monoclinic YCI (No. 12), nanosheet, 2-layer stack by DFT (r2SCAN) -> calculated energy band gap 0.00 eV; vs experiment: bulk YCI (C2/m): band gap = 0 eV (a metal, no gap)
rhombohedral Ga7AsSb6 (No. 160) by DFT (r2SCAN) -> lattice parameter along the a axis 4.294 Å, lattice parameter c 73.56 Å
rhombohedral ScGaO3 (No. 155) by MACE-MPA-0 (machine-learned potential) -> G_H 76.43 GPa, VRH-averaged elastic modulus E 200.5 GPa, C11 304.9 GPa, C12 140.8 GPa, C13 112.0 GPa, C33 264.7 GPa
PdPtSbI (P3m1), (11-20) surface, 6.3 Å film by PET-OMAD-S (machine-learned potential) -> surface energy per unit area 0.43 J/m^2
monoclinic calcium metavanadate (No. 12), (110)-oriented surface, t_film = 3.5 Å by DFT (PBE) -> average nearest-neighbor distance ⟨d_NN⟩ 1.762 Å, film thickness (nucleus to nucleus) 2.289 Å, minimum distance between any two atoms 1.665 Å
hexagonal ZrMoN2 (No. 187), neutral Zr_Mo, cell size N_atoms = 36 by PW91 -> density of states N(E) averaged over approximately E_F ± 0.4 eV 0.250 states/eV per atom
monoclinic Ru2GeSi (No. 4), (001)-oriented surface, t_film = 9.5 Å by DFT (PBEsol) -> average nearest-neighbor distance ⟨d_NN⟩ 2.394 Å, film thickness (nucleus to nucleus) 8.600 Å, minimum distance between any two atoms 2.315 Å
monoclinic SnGeSi14 (No. 8), neutral V_Si (site 5 of 10), cell size N_atoms = 32 by DFT (LDA) -> total spin moment m_s of the cell 0.080 μ_B, highest spin moment of any atom 0.026 μ_B
monoclinic SnSiC2 (No. 8) by DFT (PBEsol) -> highest Γ-point phonon frequency of the simulation cell 814.4 cm-1, SiC–SnC mixing energy (P63mc endmembers as reference) 36.22 meV atom⁻¹
InVP2I2 (P-6m2), Te substituting for I, 1 in 8 by DFT (LDA) (remark: doubtful: it includes the strain energy of another functional's geometry) -> substitutional energy 1.07 eV
orthorhombic WGeSi (No. 63), (001)-oriented surface, t_film = 9.2 Å by DFT (LDA) -> surface energy per unit area 2.27 J/m^2
PdCu7 (Pmmm), neutral Cu-on-Pd antisite, 32-atom cell by DFT (LDA) -> mean radial shift ⟨Δr⟩ of the defect's first neighbours (negative if inward) -0.033 Å, max. displacement of host atoms 0.053 Å
LiIn (Pm-3m) by DFT (PBEsol) -> density of states N(E) averaged over approximately E_F ± 0.4 eV 0.312 states/eV per atom
triclinic InGaAl2O6 (No. 1), neutral F_i, cell size N_atoms = 30 by HSE06@PBE -> calculated energy of the lowest unoccupied state relative to the highest occupied state 1.774 eV, total spin moment m_s of the cell 1 μ_B, highest spin moment of any atom 0.320 μ_B
β-Si3N4 (P63/m), Sb substituting for Si, 1 in 18 by DFT (PBE) (remark: doubtful: it includes the strain energy of another functional's geometry) -> substitutional energy 7.22 eV
monoclinic Co3NiSiGe (No. 6) by MACE-MPA-0 (machine-learned potential) -> mean atomic volume 11.1 A^3/atom
trigonal TaWMoS6 (No. 156) by DFT (LDA) -> density of states N(E) averaged over approximately E_F ± 0.4 eV 0.239 states/eV per atom
Si7C (P-43m) by DFT (PBE) -> density of states N(E) averaged over approximately E_F ± 0.4 eV 0.077 states/eV per atom
2H-zinc(II) selenide, neutral V_Zn, cell size N_atoms = 36 by DFT (PBEsol) -> mean radial shift ⟨Δr⟩ of the defect's first neighbours (negative if inward) -0.149 Å, max. displacement of host atoms 0.173 Å
monoclinic PdNi7Ge4Si4 (No. 6), Pb_Ge (next to 6 Ni and 2 Si), 12.5% Pb substitution by DFT (PBEsol) -> density of states N(E) averaged over approximately E_F ± 0.4 eV 0.313 states/eV per atom
cubic In4N3P (No. 215) by hybrid DFT (HSE06) -> calculated energy of the lowest unoccupied state relative to the highest occupied state 0.000 eV
Lu2Pd2In, slab model of the (100) surface, ≈8-Å-thick layer with the outermost Lu substituted by Sc, indices in the ordered crystal's lattice basis by DFT (PBEsol) -> average nearest-neighbor distance ⟨d_NN⟩ 2.741 Å, separation of the outermost nuclei along the surface normal 5.667 Å, nearest-neighbour separation between a substitutional atom and the host film 2.612 Å
rhombohedral MgZnO2 (No. 166), neutral V_Zn, cell size N_atoms = 28 by DFT (LDA) (remark: doubtful) -> total spin moment m_s of the cell 0.402 μ_B, highest spin moment of any atom 0.026 μ_B
monoclinic RhCo (No. 12), (001)-oriented surface, t_film = 7.9 Å by SevenNet-0 (machine-learned potential) -> surface energy per unit area 1.93 J/m^2